DFT results

As measured, unstrained Ti2Pd (I4/mmm) has a volume of 16.00 Å³/atom (diffraction). PET-MAD-S 1.6 (machine-learned potential) gives MoSi2-type Ti2Pd [I4/mmm] (+1.5% biaxial strain in the (110) plane) an atomic volume of 16.2 Å3/atom.
vdW-DF-cx predicts that MoTe<sub>3</sub>S<sub>8</sub> [R-3m] (remark: doubtful: it includes the strain energy of another functional's geometry) has a formation enthalpy of -0.23 eV/atom.
LDA gives YHTeSe [Pm] (remark: doubtful: it includes the strain energy of another functional's geometry) a formation enthalpy of -0.96 eV/atom.
GFN1-xTB (tight binding) predicts that ordered AlAs<sub>0.8</sub>Sb<sub>0.2</sub> [I-4m2] (+1% uniaxial strain along [001]) has an E<sub>strain</sub> of 0.316 meV per atom and a stress along the uniaxial loading direction (positive for tension) of 0.464 GPa.
r²SCAN gives LuY<sub>3</sub>B<sub>4</sub> [Cm] (-1.6% biaxial strain in the (001) plane) (remark: without LO-TO splitting) a highest Γ-point phonon frequency of 995 cm⁻¹.
HSE06 predicts that GaCdAsTe [R3m] (remark: without LO-TO splitting) has a highest Γ-point phonon frequency of 225 cm⁻¹.
Measurements on unstrained ZrSe2 (P-3m1) find a smallest direct gap of 1.61 eV. TASK gives ZrSe2 [P21/m] (on the lattice of ZrS2) a calculated minimum direct energy gap of 1.177 eV.
HSE06 predicts that Ag<sub>3</sub>SF<sub>2</sub> [C2/m] has an atomic volume of 16.3 Å3/atom.